- Ag₂MgGeO₄ (space group I-4, tetragonal), Co at an interstitial site: r2SCAN, against HSE06's band edges depth ΔE of the deepest defect level from the closer of Ec and Ev 0.76 eV
- Zn₂VO₄ (space group Imma, orthorhombic), neutral O vacancy: r²SCAN total magnetic moment difference (cell with one vacancy minus perfect cell) 1.98 μB
- MgB₂C₂ (space group Pnnm, orthorhombic): HSE calculated smallest direct gap 2.59 eV, mass per unit volume 2.53 g/cm3, energy relative to competing phases 7 meV/atom
- 2H-AgInO₂: r2SCAN+rVV10 bulk modulus B 132 GPa
- Ba₃MoO₆ (space group R-3, rhombohedral): HSE calculated E_gap 3.8 eV
- (1 0 2) SrAg₂Bi₂ surface (space group P4/nmm, tetragonal): r2SCAN+rVV10 work function 3.8 eV
- ordered Ta₁.₅Nb₀.₅Co (space group Fmm2, orthorhombic): r²SCAN bulk modulus B 230 GPa
- (1 0 3) TmCu₂Ge₂ surface (space group I4/mmm, tetragonal): r²SCAN energy of adsorption of H₂O (r²SCAN meta-GGA) -0.86 eV, energy of adsorption of NH₃ (r²SCAN meta-GGA) -1.09 eV, r2SCAN adsorption energy difference (H₂O minus NH₃) 0.233 eV
- BaPd₅ (space group P6/mmm, hexagonal): r²SCAN bulk modulus B 111 GPa
- Ca₄S₃ (space group R-3m, rhombohedral): r2SCAN+rVV10 sliding barrier ΔE_slide 5.47 meV/Å², interlayer slip barrier (harder-to-shear interface if there are two) 5.47 meV/Å²
- Ag3PO4 (space group P-43n), (110) surface: r²SCAN valence band maximum below the vacuum level 5.3 eV
- SrGa₄O₇ (space group C2/c, monoclinic): r²SCAN mass per unit volume 4.64 g/cm3, energy relative to competing phases 6 meV/atom, cohesion energy 5.02 eV per atom
- Ti32ON40 (space group I4/m), no spin: r²SCAN mass per unit volume 4.73 g/cm3, cohesion energy 6.42 eV per atom, electronic DOS g(EF) 0.221 per eV per atom
- low-pressure Mg₃BN₃: GGA-PBEsol bulk modulus B 104 GPa
- (0001) TiGa₄C₄ surface (space group P-3m1, trigonal): RPBE energy of hydrogen adsorption with the revised Perdew–Burke–Ernzerhof (RPBE) functional -0.26 eV
- ZnIn₂SnP₄ (space group I-42m, tetragonal), Fe substitutional on Sn: the study of a defect (r2SCAN, against HSE06's band edges) defect formation energy (DFE) with EF at the center of the band gap, under defect-favoring growth conditions 1.61 eV
- HfCoNi (space group Imma): r²SCAN bulk modulus B 182 GPa
- SbTe₁₆Se₇O₅₆ (space group Cm, monoclinic): HSE06+D3 heat of formation -0.8 eV per atom
- BiCuS (space group Pnma, orthorhombic): r²SCAN mass per unit volume 7.06 g/cm3, energy relative to competing phases 75 meV/atom, cohesion energy 3.21 eV per atom
- (SF₆)₇(AsF₆) (space group Im-3m, cubic): rev-vdW-DF2 heat of formation -1.8 eV per atom
- Pr2Mn4Co13 (space group R3m), (11-23) surface: r²SCAN E_surf 1.7 J/m²
- Ni2SiO4 (space group Pnma): HSE cell volume per atom 10 Å³/atom; vs expt.: volume = 10.11 Å³/atom (diffraction)
- TiTa2 (space group I4/mmm): r²SCAN cell volume per atom 18 Å³/atom
- (1 1 2) Fe₆AlGe surface (space group P4/mmm, tetragonal): r²SCAN work function 4.7 eV